cubic Laves phase LaIr<sub>2</sub> / DFT-PBEsol / lattice parameter along the a axis 7.637 Å [observed: a = 7.688 Å (C15 Cu2Mg type)]
PrPt2 (Fd-3m) / DFT-PBE / lattice parameter along the a axis 7.834 Å [observed: a = 7.709 Å]
SiP2O7 (Pa-3) / r²SCAN+D3 / lattice parameter along the a axis 7.639 Å [observed: a = 7.48 Å (K6_1 type)]
OsTe2 (Pa-3) / vdW-DF-cx / lattice parameter along the a axis 6.415 Å [observed: a = 6.397 Å (pyrite)]
rock-salt neodymium mononitride / revPBE+D3 / lattice parameter along the a axis 5.123 Å [observed: a = 5.15 Å (NaCl type)]
molybdenum pentafluoride (MoF<sub>5</sub>) (No. 12) / r²SCAN+rVV10 / lattice parameter along the a axis 9.353 Å / cell parameter along the b axis 14.065 Å / c-axis lattice parameter 4.920 Å / beta 98.83 degrees [observed: a = 9.472, b = 14.12, c = 5.086 Å (single crystal, 100 K, single-crystal XRD, on the paper's own axes)]
Li2WO4 (R-3) / SCAN / lattice parameter along the a axis 14.299 Å / c-axis lattice parameter 9.530 Å [observed: a = 14.376, c = 9.616 Å (powder X-ray diffraction)]
Nb2CAs MAX phase (P63/mmc) / r²SCAN+rVV10 / lattice parameter along the a axis 3.334 Å / c-axis lattice parameter 11.866 Å [observed: a = 3.322, c = 11.911 Å (293 K, powder XRD)]
Mg<sub>3</sub>Al<sub>2</sub>Si<sub>3</sub>O<sub>12</sub> (No. 230) / LAK / lattice parameter along the a axis 11.469 Å [observed: a = 11.441 Å (30 K, diffraction)]
6H-Ba<sub>3</sub>ZnSb<sub>2</sub>O<sub>9</sub> / r²SCANh / lattice parameter along the a axis 5.852 Å / c-axis lattice parameter 14.450 Å [observed: a = 5.857 Å (6-layer polytype, 295 K, powder X-ray diffraction)]
KSb<sub>5</sub>S<sub>8</sub> (No. 7) / r²SCAN-L / lattice parameter along the a axis 8.355 Å / cell parameter along the b axis 19.755 Å / c-axis lattice parameter 12.356 Å / beta 131.63 degrees
Sc5Ge3 (P63/mcm) / optB86b-vdW / lattice parameter along the a axis 7.906 Å / c-axis lattice parameter 5.848 Å [observed: a = 7.94, c = 5.88 Å (hexagonal)]
C54 titanium disilicide / MS2 / lattice parameter along the a axis 4.780 Å / cell parameter along the b axis 8.218 Å / c-axis lattice parameter 8.508 Å [observed: a = 4.8, b = 8.27, c = 8.55 Å (quoted from Rosenkranz and Frommeyer, on the paper's own axes)]
monoclinic diboron trisulfide (No. 14) / DFT-r2SCAN / lattice parameter along the a axis 4.156 Å / cell parameter along the b axis 10.817 Å / c-axis lattice parameter 19.043 Å / beta 96.37 degrees
CdCl2-type NiCl2 (R-3m) / HSE06+D3 (remark: D3 may have made this false) / lattice parameter along the a axis 3.453 Å / c-axis lattice parameter 17.058 Å [observed: a = 3.465, c = 17.304 Å (single crystal, single-crystal X-ray diffraction)]
CdSiO3 (P21/c) / r²SCAN+D4 / lattice parameter along the a axis 6.953 Å / cell parameter along the b axis 7.265 Å / c-axis lattice parameter 15.028 Å / beta 94.71 degrees [observed: a = 6.946, b = 7.256, c = 15.07 Å (on the paper's own axes)]